Computed values

MgIr2Sn2 (P4/nmm)
functional: HSE06 hybrid DFT
remark: without LO-TO splitting
top optical phonon: 246 cm-1

Mg6SeS2Te3 (P31m), +1% (0001) biaxial strain
functional: TASK
computed band gap: 3.9 eV

CoPtNi2Cu4 (I4mm)
functional: PET-OMat-S (machine-learned potential)
energy of formation: 0.0 eV/atom

1T-ZrTe2 (P-3m1)
functional: r2SCAN meta-GGA
density of states within about 0.2 eV of the Fermi level: 0.227 states/eV per atom
mean Fermi velocity: 3.914 10⁵ m/s

nevskite (bismuth monoselenide), sheared by +4.5% between the [11-20] and [0001] axes
functional: r²SCAN+D3(BJ)
mean distance to the nearest neighbour: 2.910 Å
shortest distance from Se to its first shell of neighbours: 2.848 Å
longest distance from Se to its first shell of neighbours: 3.108 Å

V2FeIr3 (Cmmm)
functional: r²SCAN+rVV10
remark: doubtful: it includes the strain energy of another functional's geometry
energy of formation: -0.5 eV/atom

CoNi3Cu2 (P3m1), -1.2% uniaxial strain along [11-20]
functional: PET-OMat-S (machine-learned potential)
energy relative to the unstrained cell: 1.221 meV/atom
uniaxial stress, positive in tension: -2.985 GPa

NbMnFe (Imma), uniaxial strain ∥ [100]: +2%, transverse dimensions constant
functional: r2SCAN meta-GGA
density of states within about 0.2 eV of the Fermi level: 1.251 states/eV per atom
energy relative to the unstrained cell: 6.406 meV/atom
uniaxial stress, positive in tension: 8.050 GPa

MgLaCu (C2/m), external pressure of 2 GPa
functional: PET-OMAD-S (machine-learned potential)
volume: 23 Å³/atom

LaZnGa2 (Cmcm)
functional: MACE-MPA-0 (machine-learned potential)
lowest optical phonon at the zone centre (negative if imaginary): 44.30 cm⁻¹

Sr3RuO6 (C2/m)
functional: GAM
net moment: 0.2 μB/atom

Sr2RhCdN (P4/mmm)
functional: MACE-MPA-0 (machine-learned potential)
elastic constant C44: 25.48 GPa
Poisson's ratio (Hill average): 0.286
longitudinal speed of sound in a polycrystal: 3.831 km/s
transverse speed of sound in a polycrystal: 2.096 km/s
elastic Debye temperature: 241.8 K

rutile-type zirconia (P4_2/mnm)
functional: GW (G₀W₀@PBEsol)
computed smallest direct gap: 5.293 eV
experiment: ZrO2 (monoclinic, P21/c): smallest direct gap = 5.3 eV (electron energy loss spectroscopy)

vanadium ditelluride (VTe2) (R3m), external pressure of 0.5 GPa
functional: HSE06+D3(BJ)
computed band gap: 0.0 eV

ordered Zr0.5Ti0.5Ir3 (Fm-3m), +0.8% [001] uniaxial strain
functional: PET-MAD-S 1.6 (machine-learned potential)
volume: 15 Å³/atom

NaAuSe (P6_3/mmc)
functional: PET-MAD-S 1.6 (machine-learned potential)
elastic constant C44: 7.30 GPa
Poisson's ratio (Hill average): 0.366
longitudinal speed of sound in a polycrystal: 2.816 km/s
transverse speed of sound in a polycrystal: 1.295 km/s
elastic Debye temperature: 152.7 K

Cu4PbSiS4Se2 (Cm), -3.6% biaxial strain in the (001) plane, other dimensions held
functional: DFT-LDA
density of states within about 0.4 eV of the Fermi level: 0.283 states/eV per atom

NbMo2Si3C6 (P3m1)
functional: DFT-LDA
remark: doubtful: it includes the strain energy of another functional's geometry
energy of formation: 0.2 eV/atom

W3Co4Ag (P3m1), constrained to the Ti3Co4Ag lattice
functional: r2SCAN meta-GGA
density of states within about 0.2 eV of the Fermi level: 0.866 states/eV per atom
spin polarisation near the Fermi level: -43.37 %
largest spin moment on one atom: 1.947 μB

AuZn (P2_1/m)
functional: DFT-LDA
density of states within about 0.2 eV of the Fermi level: 0.257 states/eV per atom

Na2BeSnP2 (P3m1)
functional: SevenNet-l3i5 (machine-learned potential)
remark: without LO-TO splitting
top optical phonon: 591 cm-1

HgVS2 (Pmc2_1), ferromagnetic (100) planes stacked antiferromagnetically
functional: HISS
net moment: 0.0 μB/atom

Mg2C3 (Pnnm), at 3 GPa
functional: r2SCAN meta-GGA
onset of strong absorption (10 per μm): 3.309 eV
reflectance at 589 nm: 20.55 %
refractive index at 589 nm: 2.658
extinction coefficient at 589 nm: 0.000
refractive index at 193 nm: 1.197
extinction coefficient at 193 nm: 0.940

Ba2PdS (R-3m)
functional: r2SCAN meta-GGA
bulk modulus: 37 GPa